Simulation summary

DFT-r2SCAN gives monoclinic Pb3SeOI2 (Cm) a V/N of 34.0 A^3/atom.

DFT-PBEsol gives triclinic Fe4Sb4Se3S (P1) (under 20 GPa pressure) a V/N of 15.2 A^3/atom.

SevenNet-0 (machine-learned potential) predicts that monoclinic K3NaAu2Sb2 (Pm) has a V/N of 32.8 A^3/atom.

r2SCAN+D3(BJ) gives La2Te2S (R-3m) a V/N of 35.4 A^3/atom.

DFT (LDA) gives hexagonal WMoS2Se2 (P-6m2) a V/N of 18.1 A^3/atom.

MACE-MPA-0 (machine-learned potential) predicts that monoclinic Co2CuPtNi2Si6 (Pm) has a V/N of 13.5 A^3/atom.

EAM (force field) gives tetragonal FeCoNi2 (I4/mmm) ((001) in-plane biaxial strain of -2.4%) a V/N of 11.0 A^3/atom.

DFT (LDA) predicts that hexagonal niobium monosulfide (NbS) (P6_3/mmc) (initialized in the wurtzite phase) has a V/N of 18.1 A^3/atom. As measured, NbS (P-6m2) has a volume of 15.55 Å³/atom (diffraction).